DFT-LDA run on MoW2N3 [R32, No. 155], neutral B interstitial defect, periodic cell with 24 atoms finished: density of electronic states g(E) within roughly 0.4 eV on either side of the Fermi level = 0.436 states/eV per atom
PBE+D3(BJ) run on In5GaN6 [Pmm2, No. 25], Se on the N site (site 2 of 4), substituted fraction x = 1/12 (remark: doubtful: it includes the strain energy of another functional's geometry) finished: energy of substitution = 0.7 eV
EAM (force field) run on fcc Cu finished: cell volume per atom = 12 Å³ per atom; vs observed: volume 11.60 Å³/atom (diffraction)
r2SCAN meta-GGA run on SnGe2Si5 [P3m1, No. 156], Al on the Ge site (next to 1 Ge and 3 Si), substituted fraction x = 1/8 finished: energy of substitution = 0.1 eV
GGA-PBE run on hcp Li [P63/mmc, No. 194], neutral interstitial Li, periodic cell with 48 atoms finished: displacement d_max of the most displaced host atom = 0.453 Å
GGA-PBEsol run on A15 Ti3Ir [Pm-3n, No. 223], Hg on the Ir site, substituted fraction x = 1/8 (remark: doubtful: it includes the strain energy of another functional's geometry) finished: energy of substitution = 1.4 eV
DFT-LDA run on Pb2CGe(11-20) slab [R3m, No. 160], 8.2 Å slab (remark: doubtful: it includes the strain energy of another functional's geometry) finished: γ_surf = 1.1 J m⁻²
HSE06@PBE run on GaAlN2 [Pmn21], (100) surface, 9.5 Å film finished: electron affinity (EA) = 3.2 eV
BLYP run on BaPtAs [P213] finished: density of electronic states g(E) within roughly 0.4 eV on either side of the Fermi level = 0.411 states/eV per atom
PET-OMat-S (machine-learned potential) run on Y3Sc5N8 [Pmm2, No. 25], neutral N monovacancy (site 1 of 6), 32-atom simulation cell, with respect to the elemental phases finished: formation energy = 3.4 eV
GGA-PBE run on MgLa2TiO6 [P21/c, No. 14] finished: calculated minimum direct band gap = 3.373 eV
GGA-PBEsol run on Mg2AgSn2 [I41/amd], (001) surface, 5.2 Å film finished: work function Φ = 4.0 eV
r2SCAN meta-GGA run on Mg2ZnO3 [P-6m2, No. 187] finished: lattice parameter a = 3.476 Å, unit-cell edge length c = 12.71 Å
PET-OMat-S (machine-learned potential) run on AlInGa2S6 [R3, No. 146] finished: cell volume per atom = 19 Å³ per atom
r²SCAN+rVV10 run on NiCu(001) slab [C2/m, No. 12], 8.4 Å slab finished: density of electronic states g(E) within roughly 0.2 eV on either side of the Fermi level = 1.157 states/eV per atom
MACE-MPA-0 (machine-learned potential) run on Cd3InGaGeO8 [Cm, No. 8] finished: cell volume per atom = 13 Å³ per atom